Formula & Space group & Functional & Volume [Å³/atom] & measured \\
\hline
fcc Ir & Fm-3m & PET-OMAD-S (machine-learned potential) & 14 & volume 14.15 Å³/atom (diffraction) \\